ordered Hf0.5Zr0.5Mo0.5W1.5 [R3m, #160] by PBE → electronic density of states near the Fermi level (within about 0.4 eV) 0.504 states/eV per atom, E_mix (ref. HfZrW4 and HfZrMo4, both F-43m) 2.239 meV per atom
AgAl6 [R-3], (11-20) surface, 11.3 Å film by LDA (remark: doubtful: it includes the strain energy of another functional's geometry) → surface formation energy 1.09 J m-2
BaSrRuO4 [I4mm], (100) surface, 9.7 Å film by PBEsol → mean distance to the closest neighbouring atom 2.150 Å, vertical distance between the film's topmost and bottommost nuclei 8.062 Å, min. internuclear distance 1.887 Å
Ge3Pb [Cmcm, #63] by LDA → theoretical VBM–CBM gap 0.00 eV
ordered Hf0.5Ti0.5Si2 [F222, #22], neutral vacancy on the Si sublattice (10-fold site), supercell of 36 atoms by PBEsol → electronic density of states near the Fermi level (within about 0.4 eV) 0.417 states/eV per atom
Ta2NbC3 [I4/mmm], neutral C vacancy (next to 1 Nb and 5 Ta), 30-atom cell, from the pure elements by PBEsol → energy of formation 0.60 eV
ZrTiSi4 [F222] by LDA → electronic density of states near the Fermi level (within about 0.4 eV) 0.363 states/eV per atom
β-BaZn2As2 [I4/mmm], neutral Zn vacancy, 25-atom cell by r²SCAN → electronic density of states near the Fermi level (within about 0.4 eV) 0.280 states/eV per atom
ordered Mg0.5Cd0.25Zn0.25O [C2/m, #12], N on the O site (next to 1 Cd, 3 Mg and 2 Zn), 6.25% N doping by PBEsol (remark: doubtful) → theoretical largest energy gap near the Fermi level 1.343 eV
CN2Ti3 [Immm, #71] by r²SCAN (remark: doubtful: it includes the strain energy of another functional's geometry) → E_mix (ref. TiN and TiC, both Fm-3m) -34.95 meV per atom
MoWO6 [P4mm] by PBE (remark: doubtful: the cell and its end members may not have kept one structure) → E_mix (ref. WO3 and MoO3, both P4/nmm) 4.042 meV per atom
B2TaTi [R-3m, #166] by PBE → electronic density of states near the Fermi level (within about 0.2 eV) 0.370 states/eV per atom, Fermi velocity averaged over the Fermi surface 6.512 10⁵ m/s
CdPbSSe(11-20) [R3m, #160], 8.1 Å thin film by PET-OMAD-S (machine-learned potential) → surface formation energy 0.36 J m-2
ordered Mg0.5Zn0.5Sn0.5Ge0.5N2 [P1, #1] by PW91 (remark: doubtful: it includes the strain energy of another functional's geometry) → ΔE_f -0.26 eV per atom
α-B2Mo(11-20) [P6/mmm, #191], 9.1 Å thin film by r²SCAN → electronic density of states near the Fermi level (within about 0.2 eV) 0.452 states/eV per atom
ordered Zr0.5Hf0.5O2(100) [I-4m2, #119], 6.0 Å thin film by PBE → mean distance to the closest neighbouring atom 1.997 Å, vertical distance between the film's topmost and bottommost nuclei 4.834 Å, min. internuclear distance 1.903 Å
3R-S2W, two-dimensional (2D) nanosheet, N = 3 layers by HSE06@PBE (remark: doubtful) → IP 5.44 eV; vs measured: S2W (R3m): ionisation energy = 5.74 eV (film, 1 layer)
Fe2Ni2PdPt3 [Cmmm, #65] by SevenNet-0 (machine-learned potential) → G_H 63.18 GPa, polycrystalline Young's modulus (Hill) 167.5 GPa
PbSSeSn [Pmm2, #25], Bi on the Se site, sublattice concentration 1/8 by LAK (remark: doubtful) → substitution energy E_sub 1.76 eV
AlInNSb [P3m1, #156] by PET-OMat-S (machine-learned potential) → volume per atom 22.2 Å3/atom
GeSb2Te4, two-dimensional (2D) nanosheet by PBEsol → E_vac − E_CBM 4.11 eV
Cd2SSe2Zn [Cm, #8] by r²SCAN → lattice parameter along the a axis 15.34 Å, unit-cell edge length b 4.151 Å, cell length c 10.02 Å, β (conventional cell) 105.5 degrees
rock-salt FK(001), 5.3 Å thin film by PBEsol → mean distance to the closest neighbouring atom 2.596 Å, vertical distance between the film's topmost and bottommost nuclei 2.643 Å, min. internuclear distance 2.596 Å
Sc2In2AlN5 [R3m], neutral In vacancy (site 2 of 2), 40-atom cell by r²SCAN (remark: doubtful: the moment doesn't fit the electron count, so bands are partly filled on this k-mesh) → net magnetic moment of the simulation cell (spin only) 1.815 μB, largest atomic spin magnetic moment 0.234 μB
AlGaInN3 [C2/m, #12] by PBE → theoretical VBM–CBM gap 1.45 eV
Sn2GeSe6 [C2/m], sheet, 1 layer by PBE+D3(BJ) → theoretical minimum vertical band gap 0.367 eV
In2S3(0001) [R-3c, #167], 8.7 Å thin film by LDA → surface formation energy 0.19 J m-2
rock-salt SrSe [Fm-3m], As substituting for Se, 1 in 16 by PBE (remark: doubtful: it includes the strain energy of another functional's geometry) → substitution energy E_sub 3.01 eV
CaMg2Sb2(0001) [P-3m1, #164], 14.9 Å thin film by HSE06@PBE → theoretical minimum vertical band gap 2.348 eV
α-ThSi2-type LaSi2 [I41/amd], neutral La vacancy, 30-atom cell, La-rich by PBEsol → energy of formation 4.01 eV
ordered Ba0.5Sr0.5HfO3 [Amm2, #38] by MACE-MPA-0 (machine-learned potential) → θ_D from elastic constants 464.4 K
LaO6Y3 [P3m1, #156], Lu on the Y site (site 1 of 3), sublattice concentration 1/12 by HSE06 → theoretical largest energy gap near the Fermi level 5.575 eV, theoretical highest occupied to lowest unoccupied eigenvalue gap 5.575 eV